First-principles data

Within hybrid DFT (HSE06), carbon-site silicon in C3 N4 O1 Zr8 in R-3m, no. 166 (1 in 6) (remark: doubtful: it includes the strain energy of another functional's geometry) is found to have a substitution energy E_sub of 3.77 eV.

A neutral phosphorus monovacancy (site 2 of 2) in P3 S4 Sc8 in C2/m, no. 12 (30-atom cell) was studied in DFT (r2SCAN), where its density of states N(E) averaged over approximately EF ± 0.4 eV equals 0.453 states/eV per atom.

Within HSE06+BSE, a 2D sheet of Au2 Br1 I1 in P42cm, no. 101 (1 layer) is found to have a lowest direct exciton binding energy of 0.888 eV and an energy of the first bright exciton of 2.571 eV.

Within hybrid DFT (HSE06), thorium-site cerium in F1 N1 Th1 in R-3m, no. 166 (1 in 8) is found to have a theoretical widest gap in the density of states around EF of 2.405 eV and a theoretical E_LUMO − E_HOMO of 2.405 eV. As measured, undoped F1 N1 Th1 (R-3m) has a band gap of 3.0 eV (approximate experimental value).

Within r2SCAN+SOC, a neutral C vacancy (next to 6 Ta) in Ta3Nb3W2C4 in P3m1 (48-atom cell) is found to have a density of states N(E) averaged over approximately EF ± 0.4 eV of 0.382 states/eV per atom.

Within DFT (r2SCAN), Fe4 Pt5 (110) in I4/mmm, no. 139 (11.4 Å film) is found to have an E_vac − EF of 4.77 eV.

Bi1 Mg5 Rh6 (010) in Cmmm, no. 65 (19.8 Å film) was studied in DFT (r2SCAN), where its E_vac − EF equals 4.26 eV.

Within DFT-PBEsol, C4 Mo3 Ta1 in Pm-3m, no. 221 is found to have a cell volume per atom of 10.3 Å³ per atom.

Nitrogen-site phosphorus (site 5 of 6) in Al2 N8 Zn3 Zr3 in Cm, no. 8 (1 in 16) was studied in DFT (r2SCAN), where its substitution energy E_sub equals 0.75 eV.

Within DFT-PBEsol, Ca1 Cu1 Sb1 (11-20) in P63/mmc, no. 194 (4.4 Å film) is found to have a valence band maximum below the vacuum level of 4.11 eV.

O4 Ta1 Y1 in Pmn21, no. 31 was studied in r2SCAN+SOC, where its theoretical lowest direct band-gap energy E_dir equals 3.522 eV. As measured, O4 Ta1 Y1 (C2/c) has a band gap of 5.0 eV (transmittance).

Within EAM (force field), the (001) surface of MoCo3 in Pmmn (8.8 Å film) is found to have a surface energy per unit area of 2.31 J/m2.

Within PET-OMat-S (machine-learned potential), C substituting for As (site 2 of 2) in InGa2P2As in P3m1 (1 in 6) is found to have a substitution energy E_sub of 2.66 eV.

Within DFT-PBEsol, a neutral titanium monovacancy in Cu1 O3 Ti1 in P-1, no. 2 (30-atom cell) (remark: doubtful: the moment doesn't fit the electron count, so bands are partly filled on this k-mesh) is found to have a total spin magnetic moment of the cell of 0.723 μ_B and a maximum spin magnetic moment on a single atom of 0.411 μ_B.

Within DFT-PBEsol, the (100) surface of SrSnS2F in P4/nmm (5.8 Å film) is found to have a surface energy per unit area of 0.62 J/m2.

Hf2 Mo1 N2 Ti1 (010) in Amm2, no. 38 (7.5 Å film) was studied in optB88-vdW, where its density of states N(E) averaged over approximately EF ± 0.2 eV equals 0.716 states/eV per atom.

Within r2SCAN+rVV10, Ba1 Br2 Hg1 O2 Pb1 (010) in Cm, no. 8 (4.1 Å film) is found to have a valence band maximum below the vacuum level of 6.15 eV.

Within HSE06+D3(BJ), Ga1 In1 S1 Te1 in P-6m2, no. 187 is found to have a theoretical E_LUMO − E_HOMO of 0.135 eV.

Within MACE-MPA-0 (machine-learned potential), Ga1 Sb1 Sn2 (110) in I-42d, no. 122 (11.2 Å film) is found to have a surface energy per unit area of 0.44 J/m2.

Within vdW-DF3-opt1, Cs2 Si1 Zn1 in Cmcm, no. 63 is found to have a CBM effective mass of 0.46 m₀.

Within DFT-PBEsol, a neutral silver monovacancy (16-fold site) in Ag6 Pd7 in R-3m, no. 166 (52-atom cell, Pd-rich) is found to have a formation energy of 1.77 eV.

Within hybrid DFT (HSE06), Hg1 Se8 Zn7 in Pm, no. 6 is found to have a theoretical widest gap in the density of states around EF of 1.752 eV and a theoretical E_LUMO − E_HOMO of 1.752 eV.

A 2D sheet of Re1 S3 Se1 W1 in Cm, no. 8 (3 layers) was studied in r2SCAN+D3(BJ) (remark: doubtful), where its E_vac − EF equals 4.10 eV.

Cd1 N2 Si1 in Pna21, no. 33 was studied in DFT (r2SCAN), where its formation energy from the elements equals -0.73 eV/atom.